GeHfO4 (P2_1, no. 4)
functional: PBE
average electron effective mass: 0.74 m0

Hg2PCl (P3m1, no. 156)
functional: PBE+D3(BJ)
mass density: 6.829 g/cm3
average nearest-neighbor distance: 2.555 Å
lattice parameter a: 4.305 Å
unit-cell edge length c: 7.084 Å
average distance from the Hg site to the atoms in its nearest-neighbour shell: 2.634 Å

Ca3SiGe5 (R3, no. 146), -0.8% isotropic strain within the (0001) plane
functional: PBE+D3(BJ)
D(E) averaged from about 0.2 eV below to about 0.2 eV above E_F: 0.117 states/eV per atom
strain-induced change in total energy: 1.094 meV/atom
mean in-plane stress σ_∥ (positive = tensile): -1.023 GPa

B3P2As (I-4m2, no. 119), ε = +1% along [100], all other strain components zero
functional: MACE-MPA-0+D3(BJ) (machine-learned potential)
min. optical phonon freq. at Γ (imag. as negative): 190.1 cm^-1

Sn2GePb5 (Pmm2)
functional: PET-OMAD-S (machine-learned potential)
polycrystalline shear modulus in the Voigt-Reuss-Hill approximation: 11.45 GPa
Young's modulus (Voigt–Reuss–Hill average): 30.87 GPa

ordered YIn0.5Ga0.5O3 (R3, no. 146)
functional: HSE06@PBE
computed minimum direct band gap: 4.632 eV

SrCu2B2O6 (I4/mcm, no. 140)
functional: PBE
remark: not the ground state; doubtful
net magnetic moment μ: 0.09 μB/atom

ordered Mg0.5Zn0.5S0.25Te0.75 (Pmm2, no. 25), at the lattice parameters of Mg2Cd2STe3
functional: r2SCAN
average nearest-neighbor distance: 2.627 Å
average distance from the Zn site to its 4 nearest neighbors: 2.694 Å

LiGaTe2 (R-3m, no. 166), at the lattice parameters of InGaTe2
functional: PBE
computed energy band gap: 0.00 eV
measured: unstrained LiGaTe2 (chalcopyrite, I-42d): band gap = 2.41 eV (single crystal, 298 K)

K3SI (R3, no. 146)
functional: PBE
mass density: 2.072 g/cm3
average nearest-neighbor distance: 3.179 Å
lattice parameter a: 8.410 Å
unit-cell edge length c: 10.84 Å
average distance from the K site to its 2 nearest neighbors: 3.050 Å

NaLiSO (P3m1), at 20 GPa
functional: PBE
computed energy band gap: 0.00 eV

ordered Zn0.5Hg0.5Se0.5Te0.5 (Pmm2, no. 25)
functional: PET-OMat-S (machine-learned potential)
formation energy from the elements: -0.36 eV per atom

IrPtNi6Si8 (Pm, no. 6)
functional: PBEsol
lattice parameter a: 5.197 Å
lattice constant b: 3.389 Å
unit-cell edge length c: 11.41 Å
mass density: 7.968 g/cm3
average nearest-neighbor distance: 2.295 Å
conventional unit-cell parameter β: 90.14 deg

WC-type WN, under biaxial strain of +1.6% in the (0001) plane, other dimensions fixed
functional: revPBE
D(E) averaged from about 0.2 eV below to about 0.2 eV above E_F: 0.524 states/eV per atom
average v_F: 6.902 10⁵ m/s

trigonal Se, -1.5% axial strain in the [11-20] direction
functional: HSE06@PBE
computed minimum direct band gap: 1.656 eV
measured: unstrained Se (P3221): smallest direct gap = 1.95 eV (at an unstated temperature)

zinc blende CdS, +2% isotropic strain within the (001) plane
functional: CHGNet 0.3.0 (machine-learned potential)
strain-induced change in total energy: 1.663 meV/atom
mean in-plane stress σ_∥ (positive = tensile): 0.624 GPa